Cd2MgSeTe2 (Cm, #8) by GGA-PBEsol -> CBM effective mass 0.10 m0
NbNiB (P-62m, #189) by GGA-PBEsol (remark: doubtful: the average over energy may be far from the value at the Fermi level itself, and can even change the other way) -> density of states within about 0.2 eV of the Fermi energy 0.459 states/eV per atom
CdI2-type HfS2 by r2SCANh -> calculated VBM–CBM gap 1.90 eV [experiment: band gap 1.7 eV]
ordered Cs0.5Rb0.5Na0.25Li0.75S (Fmm2, #42) by GGA-PBEsol -> calculated direct gap E_g,dir 2.797 eV
YPdAlSi2 (I-4m2) by GGA-PBEsol -> in-plane ρλ product 25.27 10⁻¹⁶ Ω m², out-of-plane (c-axis) ρλ product 16.77 10⁻¹⁶ Ω m², Poisson's ratio from the Hill-averaged bulk and shear moduli 0.319, longitudinal sound velocity v_l (polycrystalline) 5.893 km s⁻¹, transverse acoustic velocity v_T in polycrystalline form 3.035 km s⁻¹, Debye temperature Θ_D from the average sound velocity 396.1 K
Ca3Ni2O5 (Immm, #71) by r2SCAN-L -> calculated VBM–CBM gap 0.00 eV
SrSbBiO6 (P312, #149), uniaxial strain ε = +3% along [11-20] by PET-OMat-S (machine-learned potential) -> strain energy 5.644 meV per atom, uniaxial stress (tension positive) 3.868 GPa
In2AlAsSb2 (P3m1), -1% biaxial strain in the (0001) plane by GGA-PBEsol -> mean atomic volume 30.1 Å³/atom
Li3AuCl4 (R3m, #160) by r2SCAN+SOC -> m_h* (harmonic average over directions) 8.527 m0
Ca2CoPtN (P4/mmm, #123) by mBEEF -> enthalpy of formation -0.65 eV per atom
Ca2BN2H (R-3m, #166) by r²SCAN -> mean atomic volume 15.6 Å³/atom [experiment: Ca2BN2H (Pnma): volume 14.04 Å³/atom (diffraction)]
PbBiO2F (P21/m, #11), uniaxial strain ε = -0.75% along [001] by r²SCAN -> longest center-to-vertex distance in the O coordination polyhedron 2.465 angstrom
ordered TaW0.5Mo0.5C (Pm, #6) by DFT-LDA (remark: doubtful: it includes the strain energy of another functional's geometry) -> enthalpy of formation -0.38 eV per atom
w-BN (P63mc, #186) by revM11 -> calculated VBM–CBM gap 11.94 eV [experiment: BN (hexagonal, P63/mmc): band gap 5.9 eV (direct)]
MgGeSe2 (P63mc) by HSE -> calculated VBM–CBM gap 1.80 eV
ordered Sn0.25Si0.75 (Pmmn, #59) by B1WC -> mean atomic volume 22.9 Å³/atom
hexagonal CdSe, uniaxial strain ε = -0.75% along [11-20] by r²SCAN -> frequency of the lowest Γ-point optical mode (negative values denote imaginary frequencies) 33.57 1/cm
CaF2 (Fm-3m), -1.5% uniaxial strain along [111] by GW (G₀W₀@r2SCAN) -> calculated VBM–CBM gap 10.86 eV [experiment: unstrained CaF2 (Fm-3m): band gap 11.8 eV]
ordered Al0.125In0.75Ga0.125N (P3m1, #156) by HISS -> calculated direct gap E_g,dir 1.764 eV
Ti2CrN (R-3m, #166) by PET-OMat-S (machine-learned potential) -> mean atomic volume 12.3 Å³/atom
CaZnAl4 (F-43m, #216) by mBEEF -> mean atomic volume 19.6 Å³/atom
HfZrW2Ge2 (I4mm) by r2SCAN+SOC -> enthalpy of formation -0.47 eV per atom
IrRu (Pmma) by RPA@r2SCAN -> enthalpy of mixing ΔH_mix with respect to pure P63/mmc ruthenium and P63/mmc iridium -101.2 meV per atom
Ca2LaNbO6 (I4/m, #87) by GGA-PBEsol (remark: doubtful) -> m_h* (harmonic average over directions) 1.564 m0